First-principles data

- TaWC2 in R-3m, +2.4% uniaxial deformation along [0001]: PET-OMat-S (machine-learned potential) energy relative to the unstrained cell 7.306 meV/atom, uniaxial stress, positive in tension 8.822 GPa
- Se in P3121: PBE+D3(BJ) volume 24.4 Å³/atom [observed: volume 26.10 Å³/atom (diffraction)]
- YCl3, 2D sheet, -0.75% in-plane biaxial strain: DFT (PBE) electron affinity 3.29 eV
- ScRu in Pm-3m, on the lattice of TiRu: RPBE calculated band gap 0.00 eV
- In2Ca2AsSb in P4mm: DFT (PBEsol) volume 28.1 Å³/atom
- rutile NbO2: LAK (remark: doubtful: it includes the strain energy of another functional's geometry) formation energy -2.85 eV/atom [observed: formation enthalpy -797 kJ/mol (rutile type)]
- CdZn5S4Se2 in P3m1: DFT (PBE) (remark: without LO-TO splitting) highest zone-center phonon 324 cm-1
- AuInCr4Se8 in F-43m, lattice parameters set to AuInCr4S8 values: DFT (PBEsol) density of states within about 0.4 eV of the Fermi level 0.236 states/eV per atom, spin polarisation near the Fermi level 16.00 %, largest spin moment on one atom 2.525 μB
- ordered Mg0.5Zn0.5Te in P3m1, (0001) in-plane biaxial strain of +1.2%: GLLB-SC electron effective mass 0.15 m_e
- Zr2WTiSi4 in Pm, -1.6% uniaxial deformation along [100]: DFT (r2SCAN) longest distance from Si to its first shell of neighbours 2.820 Å, mean transverse strain 0.438 %
- CuNi3 in Pm-3m, pressure: 6 GPa: MACE-MPA-0 (machine-learned potential) (remark: without LO-TO splitting) highest zone-center phonon 282 cm-1
- Ba2FeNbO6 in P4/mmm, +3% (001) biaxial strain, out-of-plane dimension fixed: LDA+U (remark: not the ground state) magnetic moment 0.50 μB/atom
- BaSi2 in P6/mmm: RPBE (remark: without LO-TO splitting) highest zone-center phonon 374 cm-1 [observed: BaSi2 (orthorhombic, Pnma): highest zone-centre phonon 486 cm⁻¹ (film, Raman microscopy)]
- GaAlB2N4 in Cm, 54% unlike-species pairs, Cm ordering: DFT (PBE) calculated band gap 4.01 eV
- In3TeSeS in Cm, pressure: 3 GPa: TPSS electron effective mass 0.12 m_e
- LaFePtGe2 in I-4m2, -3% biaxial strain in the (001) plane: MACE-MPA-0 (machine-learned potential) volume 18.2 Å³/atom